Calculated properties

Q: What does PET-MAD-S 1.6 (machine-learned potential) give for tetragonal CdPbBi2 (P-4m2, no. 115) (remark: doubtful: it relaxed to a cell whose proportions differ from the given one's by over 8%)?
A: The elastic constant C44 is 16.14 GPa and the Poisson's ratio (Hill average) is 0.397.

Task: estimate the PET-OMat-S (machine-learned potential) result for hexagonal IrCuAl6 (P-6m2, no. 187) (P = 1.5 GPa).
Answer: volume 15.5 Å³ per atom

Task: estimate the DFT (PBE) result for rhombohedral In2GaAlS6 (R3, no. 146).
Answer: density 4.218 g/cm³, mean distance to the nearest neighbour 2.461 Å, lattice constant a 6.383 Å, lattice constant c 17.36 Å and mean distance from the S site to its 4 nearest neighbours 2.566 Å

Q: What does DFT (PBEsol) give for rhombohedral CsLaCl4 (R-3m, no. 166)?
A: The lattice constant a is 5.025 Å, the lattice constant c is 26.79 Å, the density is 3.517 g/cm³, the mean distance to the nearest neighbour is 2.922 Å, the shortest distance from Cs to its first shell of neighbours is 3.379 Å and the longest distance from Cs to its first shell of neighbours is 3.795 Å.

Task: estimate the DFT (PBE) result for tetragonal CaFe2S4 (I4_1/amd, no. 141) (P = 9 GPa).
Answer: volume 15.6 Å³ per atom

Task: estimate the SevenNet-l3i5 (machine-learned potential) result for orthorhombic LaNiAl2 (Cmmm, no. 65).
Answer: shear modulus (Hill average) 32.18 GPa and Young's modulus (Hill average) 85.02 GPa

Task: estimate the DFT (PBEsol) result for Nb2O5 (Pmm2) (-0.8% biaxial strain in the (010) plane).
Answer: volume 12.2 Å³ per atom
When unstrained Nb2O5 (C2/c) is measured, the volume is 11.91 Å³/atom (diffraction).

Q: What does EAM (force field) give for trigonal CoNiCuAl3 (P3m1, no. 156) (remark: without LO-TO splitting)?
A: The highest zone-center phonon is 296 cm⁻¹.

Task: estimate the PBE+U result for monoclinic Na3TlCoO3 (Cc, no. 9).
Answer: largest spin moment on one atom 2.580 μB

Q: What does DFT (PBEsol) give for tetragonal Cu2InGaSe4 (I-4, no. 82) (sheared by +3% between the [001] and [100] axes)?
A: The mean distance to the nearest neighbour is 2.423 Å, the shortest distance from Ga to its first shell of neighbours is 2.446 Å and the longest distance from Ga to its first shell of neighbours is 2.462 Å.

Task: estimate the DFT (PBE) result for cubic ordered InSb0.25As0.75 (P-43m, no. 215) (remark: doubtful).
Answer: lowest optical phonon at the zone centre (negative if imaginary) 46.41 cm⁻¹

Q: What does PET-OMat-S+D3(BJ) (machine-learned potential) give for WMoS4 (P-6m2) (+0.75% biaxial strain in the (0001) plane) (remark: without LO-TO splitting)?
A: The highest zone-center phonon is 458 cm⁻¹.

Q: What does HSE06@PBE give for MgZnO2 (P3m1) (+1.6% biaxial strain in the (0001) plane)?
A: The calculated band gap is 3.29 eV.
Measurements on Mg0.5Zn0.5O (alloy) find a band gap of 4.5 eV (film).

Task: estimate the SevenNet-0 (machine-learned potential) result for Pd2As (Cmc21) (-1.5% biaxial strain in the (001) plane).
Answer: energy relative to the unstrained cell 2.193 meV/atom and mean in-plane stress, positive in tension -0.700 GPa

Task: estimate the DFT (PBE) result for tetragonal ordered Ni3Ge0.5Si0.5 (P4/mmm, no. 123) ((001) in-plane biaxial strain of -3%).
Answer: volume 10.8 Å³ per atom

Task: estimate the HSE06@PBE result for trigonal ordered Ge0.5Si0.5O2 (P-3m1, no. 164) (P = 2 GPa).
Answer: calculated band gap 5.42 eV

Task: estimate the DFT (PBE) result for orthorhombic Y2Ru2GeSi (Pmn2_1, no. 31) (uniaxial [100] strain of +0.5%).
Answer: volume 18.5 Å³ per atom

Task: estimate the DFT (PBEsol) result for a sheet of HfSnS4.
Answer: ionization energy 6.50 eV

Task: estimate the DFT-LDA result for an ultrathin sheet of thallous bromide (isotropic in-plane strain of +3.2%).
Answer: electron affinity 2.84 eV

Q: What does MACE-MPA-0 (machine-learned potential) give for orthorhombic VHf2NbC4 (Pmmm, no. 47) (-3% (001) biaxial strain, out-of-plane dimension fixed)?
A: The energy relative to the unstrained cell is 45.99 meV/atom and the mean in-plane stress, positive in tension is -23.04 GPa.

Task: estimate the PET-OMat-S (machine-learned potential) result for trigonal Pd5CuSn6 (P-3m1, no. 164).
Answer: elastic constant C44 49.10 GPa, Poisson's ratio (Hill average) 0.395, longitudinal speed of sound in a polycrystal 3.671 km/s, transverse speed of sound in a polycrystal 1.531 km/s and elastic Debye temperature 188.4 K

Task: estimate the DFT (PBE) result for trigonal lanthanum scandium oxide (P3m1, no. 156) (remark: doubtful).
Answer: hole mass (harmonic mean over directions) 4.481 m_e

Task: estimate the DFT (PBEsol) result for tetragonal Co4NiSi10 (I4/m, no. 87) (-2.25% (001) biaxial strain, out-of-plane dimension fixed) (remark: doubtful).
Answer: energy relative to the unstrained cell 17.61 meV/atom

Task: estimate the DFT-LDA result for hexagonal Mg2Ni.
Answer: density of states within about 0.4 eV of the Fermi level 0.466 states/eV per atom

Q: What does HSE06@PBE give for an ultrathin sheet of ordered W0.5Mo0.5O3 (uniaxial strain of -1.2% parallel to the shortest primitive vector) (remark: doubtful)?
A: The electron affinity is 6.34 eV.

Task: estimate the MACE-MPA-0+D3(BJ) (machine-learned potential) result for RbCaClI2 (P4/mmm) (at 4 GPa).
Answer: volume 35.0 Å³ per atom

Task: estimate the PET-OMAD-S (machine-learned potential) result for tetragonal molybdenum monoarsenide (I4_1md, no. 109) (cell parameters taken from NbAs).
Answer: shear modulus (Hill average) 58.22 GPa, Young's modulus (Hill average) 152.2 GPa, elastic constant C11 196.4 GPa, elastic constant C12 116.7 GPa, elastic constant C13 94.85 GPa and elastic constant C33 181.2 GPa

Task: estimate the rev-vdW-DF2 result for Ge3Br2I4 (P-3m1) (+2% biaxial strain in the (0001) plane).
Answer: lattice constant a 4.254 Å, lattice constant c 19.85 Å, density 4.726 g/cm³, mean distance to the nearest neighbour 2.974 Å, shortest distance from Ge to its first shell of neighbours 2.881 Å and longest distance from Ge to its first shell of neighbours 3.022 Å

Task: estimate the DFT (PBE) result for ReFeAs (P-62m).
Answer: density of states within about 0.2 eV of the Fermi level 0.700 states/eV per atom, spin polarisation near the Fermi level 24.14 % and largest spin moment on one atom 0.330 μB

Task: estimate the rev-vdW-DF2 result for PtTe2 (P-3m1).
Answer: lowest optical phonon at the zone centre (negative if imaginary) 106.9 cm⁻¹

Q: What does PET-OMAD-S (machine-learned potential) give for trigonal TiNb3Si2C6 (P3m1, no. 156)?
A: The shear modulus (Hill average) is 65.36 GPa, the Young's modulus (Hill average) is 176.0 GPa, the elastic constant C11 is 298.6 GPa, the elastic constant C12 is 127.4 GPa, the elastic constant C13 is 132.9 GPa and the elastic constant C33 is 339.9 GPa.

Task: estimate the SevenNet-l3i5 (machine-learned potential) result for rhombohedral BaTiO3 (R3m).
Answer: energy relative to the P4mm structure -3.46 meV/atom